Mg5Zn(110) surface in #123, film 6.7 angstroms in thickness by DFT-LDA -> work function 3.81 eV
Al4Ti3C6 in R-3m, O substituting for C (next to 3 Al and 3 Ti), 16.7% O by DFT (r2SCAN) -> lattice constant a 3.225 Å, lattice constant c 47.59 Å, mean distance from the doped site to its 6 nearest neighbours 2.337 Å, change in volume per atom 1.777 %
Cu2Te3Zr in #12 by BEEF-vdW (remark: doubtful: it includes the strain energy of another functional's geometry) -> energy of formation -0.49 eV per atom
AlBBaF2O3 in #176 by r2SCAN0 -> calculated widest gap near the Fermi level 9.402 eV, calculated gap between filled and empty levels 9.402 eV [lab value: AlBBaF2O3 (P-62c): optical gap 7.52 eV (UV absorption edge)]
Hf2Pt3Pd in P4mm by DFT (r2SCAN) -> lattice constant a 3.434 Å, lattice constant c 8.694 Å, density 16.98 g/cm³, mean distance to the nearest neighbour 2.781 Å, shortest distance between two atoms 2.767 Å
AuO8RbS2 in #2, Au(i)× defect, vs. pure elements, 36 atoms/cell by DFT (r2SCAN) -> defect formation energy 1.92 eV
MoS8Ta2V in #25, Cl(S) defect (next to 2 Ta and 1 V), with 12.5% chlorine by PBEsol+DMFT -> largest lasting moment of a d shell in the paramagnet 0.444 μB, largest instantaneous moment of a d shell 1.856 μB
I3Ir in #12 by rev-vdW-DF2 -> calculated band gap 1.09 eV [lab value: band gap 1.49 eV (powder, 295 K, diffuse reflectance)]
TiPd4 in I4/m, (001) surface, 7.7 Å film by r2SCAN+SOC -> density of states within about 0.2 eV of the Fermi level 0.704 states/eV per atom
FLaS in #194, V(S)× defect, 24-atom supercell by DD-r2SCANH (remark: doubtful) -> net spin moment of the cell 0.250 μB, largest spin moment on one atom 0.008 μB
N3Y4(100) surface in #139, film 4.9 angstroms in thickness by HSEsol -> density of states within about 0.2 eV of the Fermi level 0.593 states/eV per atom
Mo2S3Se5V2 in #6 by DFT (r2SCAN) (remark: doubtful: a missing or small moment may come from starting with too little spin, or none) -> density of states within about 0.4 eV of the Fermi level 0.493 states/eV per atom
Mn5Ta4V(101) surface in #123, film 8.8 angstroms in thickness by DFT (r2SCAN) -> mean distance to the nearest neighbour 2.464 Å, distance between the film's outermost nuclei 8.043 Å, shortest distance between two atoms 2.255 Å
Ag2AlAu5(100) surface in #55, film 8.4 angstroms in thickness by PET-OMAD-S (machine-learned potential) -> surface energy 1.13 J/m²
Al3Ir in #63 by SOGGA11 -> volume 15.6 Å³ per atom
Ag2Al6Ga in #12, N(i)× defect, 27-atom supercell by GAM -> density of states within about 0.4 eV of the Fermi level 0.375 states/eV per atom
Hf2NbO8Ta in #35 by HSE12s -> calculated band gap 0.00 eV
Au7Ga4Y3 in #2, Al(Ga) defect (5-fold site), substituted fraction x = 1/8 by DFT (r2SCAN) -> substitution energy -0.26 eV
PTe2Y3, film, in (10-10) orientation,, ~11 Å thick, indexed on the ordered crystal's axes by MVS -> calculated band gap 0.00 eV
O8Re2Zn in #164, 2D sheet, number of layers: 1 by HSE03 -> ionization potential 9.82 eV
AsGa5NP3(11-20) surface in #160, film 3.8 angstroms in thickness by DFT (r2SCAN) -> mean distance to the nearest neighbour 2.165 Å, distance between the film's outermost nuclei 2.742 Å, shortest distance between two atoms 1.865 Å
Sc3PdCu8 in P3m1, neutral Pd-on-Cu antisite (site 3 of 4), 36-atom cell by DFT (r2SCAN) -> mean outward shift of the defect site's first shell of neighbours 0.028 Å, largest shift of a host atom 0.096 Å
La5RuSn2 in Pbam, (010) surface, 18.7 Å film by PET-OMat-S (machine-learned potential) -> surface energy 0.72 J/m²
Be2LiNaP2 in #164 by MACE-MPA-0+D3(BJ) (machine-learned potential) -> shear modulus (Hill average) 50.23 GPa, Young's modulus (Hill average) 123.5 GPa, elastic constant C11 222.9 GPa, elastic constant C12 51.03 GPa, elastic constant C13 37.91 GPa, elastic constant C33 76.47 GPa
CaMgF4 in C2/c by r2SCAN+D4 -> calculated band gap 7.93 eV
SiC3O8 in C2 by WC (remark: doubtful: it includes the strain energy of another functional's geometry) -> energy of mixing from SiO2 and CO2 in the P1 structure 19.60 meV/atom
Cu3Au-type MnNi3, Mo(Ni) defect, with 8.33% molybdenum by DFT (r2SCAN) (remark: doubtful) -> lattice constant a 3.578 Å, mean distance from the doped site to its 12 nearest neighbours 2.559 Å, change in volume per atom 2.536 %
GeZr2, film, in (100) orientation,, around 10 angstroms thick, outermost zirconium swapped out for hafnium by AM05 -> calculated band gap 0.00 eV
Ba3In2P4 in #15, As(P) defect (site 1 of 2), substituted fraction x = 1/16 by hybrid DFT (HSE06) -> lattice constant a 14.07 Å, lattice constant b 10.90 Å, lattice constant c 7.122 Å, mean distance from the doped site to its 2 nearest neighbours 2.708 Å, change in volume per atom 0.447 %
BrTe2Tl5 in #140 by evGW0@r2SCAN -> calculated widest gap near the Fermi level 0.530 eV, calculated gap between filled and empty levels 0.530 eV
SbZr2 in #139, V(Zr)× defect (5-fold site), 30-atom supercell by DFT (r2SCAN) -> density of states within about 0.4 eV of the Fermi level 0.682 states/eV per atom
tetragonal O3SrTi in #140, Bi(Sr) defect, with 12.5% bismuth by DFT (r2SCAN) (remark: doubtful: the result may have an error that comes from the set-up or the analysis) -> mean distance from the doped site to its 12 nearest neighbours 2.773 Å